Q: What does r2SCAN meta-GGA give for rhombohedral In3Li8 in R-3m?
A: The cell volume per atom is 18.4 Å3/atom.

Task: estimate the band alignment (HSE06, as a correction to r2SCAN) result for the monoclinic indium tantalate (010) surface in C2/c.
Answer: HSE06 conduction band offset relative to cubic SiC 0.14 eV, HSE06 hole injection barrier from cubic SiC 2.23 eV and HSE06 limiting barrier height for carriers from cubic SiC at the most stable facet 0.14 eV

Task: estimate the r2SCAN meta-GGA result for Mg2Ge3O8 in C2/m.
Answer: cell volume per atom 10.3 Å3/atom

Q: What does r2SCAN meta-GGA give for the hexagonal Nb5Ge3B (10-10) surface in P6_3/mcm?
A: The surface energy σ is 1.99 J/m^2.

Task: estimate the r2SCAN meta-GGA result for tetragonal IrAl8Cd15Ag8O32 in I-4.
Answer: cell volume per atom 14.1 Å3/atom

Task: estimate the r2SCAN meta-GGA result for a dilute Ni impurity in orthorhombic RhRu6Ta5 in Immm.
Answer: Ni solution energy E_sol -0.16 eV, nickel solution energy E_sol at saturation 0.15 eV and change in supercell volume due to one Ni atom -9.2 Å3

Q: What does r2SCAN meta-GGA give for hexagonal Mn2Ge in P6_3/mmc?
A: The lowest formation energy of an AB + BA antisite defect pair is 1.60 eV.

Q: What does r2SCAN+rVV10 give for the (11-23) surface of PtICl in R-3m?
A: The surface energy σ is 0.15 J/m^2.

Task: estimate the r2SCAN meta-GGA result for cubic Ni12Co17 in I-43m.
Answer: cell volume per atom 10.8 Å3/atom

Task: estimate the r2SCAN meta-GGA result for rhombohedral ZnTi2N in R-3m.
Answer: shear modulus μ 89 GPa and elastic modulus 223 GPa

Task: estimate the r2SCAN meta-GGA result for the monoclinic Au2CaSi (130) surface in P2_1/c.
Answer: electron work function 3.53 eV

Task: estimate the r2SCAN+rVV10 result for hexagonal Ti5LiSb3 in P6_3/mcm.
Answer: cell volume per atom 17.7 Å3/atom

Task: estimate the r2SCAN+rVV10 result for the monoclinic IrSn7Pb8Te16 (010) surface in Cm.
Answer: electron work function 4.18 eV

Task: estimate the a fit to the RPA's screening (on r2SCAN's bands) result for tetragonal ordered Cd0.5Zn0.5GeP2 in I-4.
Answer: screening parameter 1.24 Å⁻¹

Task: estimate the r2SCANh result for tetragonal Au2Sr5O8 in I4/mmm.
Answer: heat of formation -2.18 eV per atom

Q: What does r2SCANh give for AgRhS2 in P21/m?
A: The heat of formation is -0.54 eV per atom.

Task: estimate the r2SCAN+rVV10 result for Pd3Bi2S2 in I213.
Answer: cell volume per atom 20.7 Å3/atom

Task: estimate the r2SCAN+rVV10 result for rhombohedral BiSc2S in R-3m.
Answer: bulk elastic modulus 83 GPa

Q: What does r2SCAN+rVV10 give for hexagonal CuLa3SiS7 in P6_3?
A: The ρ_calc is 4.54 g/cm³, the formation energy ΔEcp relative to the most competing phases is -54 meV/atom and the E_coh per atom is 5.52 eV per atom.

Task: estimate the r2SCAN+rVV10 result for orthorhombic ZnNiSc in Cmcm.
Answer: shear modulus μ 54 GPa and elastic modulus 141 GPa

Task: estimate the r2SCAN+rVV10 result for tetragonal LaTlTe4 in P4/nbm.
Answer: total magnetic moment per atom 0.00 μB per atom

Q: What does r2SCAN meta-GGA give for tennantite (Cu12As4S13)?
A: The calculated band gap is 0.00 eV.
Measurements on Cu12As4S13 (I-43m) find a band gap of 1.75 eV (nanostructure).

Q: What does r2SCAN+rVV10 give for 6R-TaS2 in R3m?
A: The ρ_calc is 7.00 g/cm³, the formation energy ΔEcp relative to the most competing phases is 6 meV/atom, the E_coh per atom is 6.03 eV per atom and the N(EF) is 0.54 per eV per atom.
When TaS2 (hexagonal, P63/mmc) is measured, the density is 6.86 g/cm³. When TaS2 (phase not stated) is measured, the cohesive energy is 5.87 eV per atom.

Q: What does r2SCAN+rVV10 give for orthorhombic ordered CdSe0.2S0.8 in Cmc2_1?
A: The ρ_calc is 4.98 g/cm³, the formation energy ΔEcp relative to the most competing phases is 2 meV/atom and the E_coh per atom is 2.94 eV per atom.